Simulation summary

- nickel silver telluride (Ni₂AgTe₃) (space group P3̄m1, No. 164), Te-site S, 1/18 substitution: r²SCAN+rVV10 density of states N(E) averaged over approximately E_F ± 0.4 eV 0.307 states/eV per atom
- silver manganese chromium sulfide (Ag₂MnCr₂S₆) (space group C2/m, No. 12), (010) slab, d_slab = 10.2 Å: DFT (PBEsol) surface energy 0.7 J/m^2
- ordered VSe₀.₇₅S₀.₂₅ (space group Pm, No. 6): DFT (r2SCAN) density of states N(E) averaged over approximately E_F ± 0.4 eV 0.783 states/eV per atom, mixing energy relative to VS and VSe in the Pnma structure 15.53 meV atom⁻¹
- yttrium gallium fluoride (YGaF₆) (space group Fm3̄m, No. 225), neutral Ga vacancy, calculated in a cell of 32 atoms: DFT (r2SCAN) total spin magnetic moment of the cell 3 μB, highest spin moment of any atom 0.495 μB
- Zn2ZrGe2 (space group Cmcm), (110) surface, 11.2 Å film: hybrid DFT (HSE06) WF 4.6 eV
- sodium lithium ruthenium oxide (Na₃Li₂RuO₄) (space group C2, No. 5): DFT (r2SCAN) mean atomic volume 13 Å^3/atom
- MgCu2SiSSe3 (space group Cm): PET-OMat-S+D3(BJ) (machine-learned potential) bulk modulus 72 GPa
- Cu₂LaO₄Sb₂Se₂ (space group I4/mmm, No. 139): SOGGA density of states N(E) averaged over approximately E_F ± 0.4 eV 0.273 states/eV per atom
- MoWMnAl (space group F-43m): DFT (r2SCAN) (remark: doubtful) mean atomic volume 15 Å^3/atom
- CHfN₃Zr₃ (space group P4mm, No. 99), neutral C vacancy, calculated in a cell of 32 atoms: MS1 density of states N(E) averaged over approximately E_F ± 0.4 eV 0.299 states/eV per atom
- ScRhAs (space group P-62m): MS0 density of states N(E) averaged over approximately E_F ± 0.2 eV 0.670 states/eV per atom
- MgCu2O3 (space group Pmmn): DFT (r2SCAN) mean atomic volume 10 Å^3/atom; vs observed: volume 9.94 Å³/atom (diffraction)